First-principles data

Crystal, Symmetry, System, Method, Remark, Result, experiment
MgGeO3, "P21/m, No. 11", -, DFT-r2SCAN, -, "theoretical direct gap Eg,dir 4.174 eV", "MgGeO3 (Pbca): optical gap 5.68 eV (polycrystal, 295 K, diffuse reflectance)"
CSe2, "Pnma, No. 62", -, r²SCAN+rVV10, -, "theoretical direct gap Eg,dir 2.384 eV", -
Ca3NbN3, "Cmcm, No. 63", -, DFT-PBEsol, -, "theoretical direct gap Eg,dir 0.793 eV", -
Ba2TlNbO6, "C2/m, No. 12", -, r²SCANh, -, "theoretical direct gap Eg,dir 3.642 eV", -
Rb3ClBr2, P-3m1, on the lattice of Cs3ClBr2, r²SCAN-L, -, "theoretical direct gap Eg,dir 4.319 eV", -
Pb2SnS2Te, "P3m1, No. 156", -, TASK, -, "theoretical direct gap Eg,dir 1.131 eV", -
Ba3SSe2, P-3m1, "+2% biaxial strain in the (11-20) plane, other dimensions held", PBEsol0, -, "theoretical direct gap Eg,dir 3.705 eV", -
Ca3Sc2O6, I4/mmm, on the lattice of Ca3Al2O6, DD-r²SCANH, -, "theoretical direct gap Eg,dir 5.637 eV", -
AlOCl, -, sheet, DFT-r2SCAN, -, "theoretical direct gap Eg,dir 7.190 eV", -
MgZnS2, "P-4m2, No. 115", under biaxial strain of +0.75% in the (001) plane, DFT-HSE06, -, "theoretical direct gap Eg,dir 3.724 eV; strain energy 0.457 meV atom⁻¹; mean in-plane stress σ∥ (positive = tensile) 0.541 GPa", -
SbCl5, P63/mmc, at 1 GPa, rev-vdW-DF2, -, "theoretical direct gap Eg,dir 1.099 eV", -
ZrSiS4, "I41/amd, No. 141", at 2 gigapascals, GW (G₀W₀@PBE), -, "theoretical direct gap Eg,dir 2.795 eV", -
Cd2Zn5S7, R3m, -, DFT-r2SCAN, -, "theoretical direct gap Eg,dir 2.005 eV", -
Ba5BiSbO2, "Cm, No. 8", -, rMS-RPBEl, -, "theoretical direct gap Eg,dir 1.222 eV", -
C2H6Hg, "P21/c, No. 14", -, DD-RSH-CAM, -, "theoretical direct gap Eg,dir 6.658 eV", -
Rb2AgAuH6, "I4/mmm, No. 139", -, DFT-HSE06, -, "theoretical direct gap Eg,dir 2.509 eV", -
InAl5PSb5, "P3m1, No. 156", at the lattice parameters of InGa5PSb5, DFT-HSE06, -, "theoretical direct gap Eg,dir 0.413 eV", -
IAtCl2, "P-1, No. 2", at 1.5 gigapascals, rVV10, doubtful: the gap is so narrow that the bands may be crossed or inverted, "theoretical direct gap Eg,dir 0.166 eV", -
C10H8I2N2Pt, C2/c, at 2 GPa, DFT (LDA), -, "theoretical direct gap Eg,dir 1.463 eV", -
Sr2NbN3, "C2/c, No. 15", -, DFT-HSE06, -, "theoretical direct gap Eg,dir 3.428 eV", -
CaPdO3, "P63/mmc, No. 194", at 8 gigapascals, DD-r²SCANH, -, "theoretical direct gap Eg,dir 3.571 eV", -
Cs2ThBr6, Fm-3m, -, DD-RSH-CAM, -, "theoretical direct gap Eg,dir 7.030 eV", -
ZnIn4As4S, "R3m, No. 160", at the lattice parameters of ZnGa4As4S, DFT-HSE06, -, "theoretical direct gap Eg,dir 1.051 eV", -
Al5P2Sb3, "Imm2, No. 44", -, DFT-HSE06, -, "theoretical direct gap Eg,dir 1.028 eV", -
MgCdSe2, "Amm2, No. 38", at the lattice parameters of MgCdTe2, DFT-HSE06, -, "theoretical direct gap Eg,dir 1.911 eV; VRH shear modulus G 10.76 GPa; E_VRH 25.03 GPa; νH 0.163; aggregate compressional wave velocity VP 2.775 km s⁻¹; transverse sound velocity vt of the polycrystalline aggregate 1.760 km s⁻¹", -
Cs2NaNF6, "Fm-3m, No. 225", -, WC, -, "theoretical direct gap Eg,dir 2.997 eV", -
delta-GaSe, "P63mc, No. 186", [11-20]–[0001] shear strain: +2.4%, HSE06+D3, -, "theoretical direct gap Eg,dir 1.921 eV; strain energy -0.170 meV atom⁻¹; shearing stress (τ) 0.134 GPa", "GaSe (P63mc): band gap 3.5 eV (film, 1 layer, 77 K, scanning tunnelling spectroscopy)"
Mg4SSe3, "Amm2, No. 38", under biaxial strain of +3.6% in the (001) plane, vdW-DF-cx, -, "theoretical direct gap Eg,dir 2.579 eV", -
Cd5ZnS2Te4, "Cm, No. 8", under biaxial strain of +1.5% in the (001) plane, MN15, -, "theoretical direct gap Eg,dir 2.193 eV", -
C10H14MgN4O8, "P-1, No. 2", at 1 gigapascals, HSE06+D3, -, "theoretical direct gap Eg,dir 4.780 eV", -
SrZnO2, "R-3m, No. 166", under biaxial strain of +2% in the (10-10) plane, DFT-PBEsol, -, "theoretical direct gap Eg,dir 2.819 eV", "SrZnO2 (Pnma): band gap 3.95 eV (nanostructure, optical absorption edge)"
CaLaAuSSe2, Cmcm, at 8 GPa, TASK, -, "theoretical direct gap Eg,dir 1.999 eV", -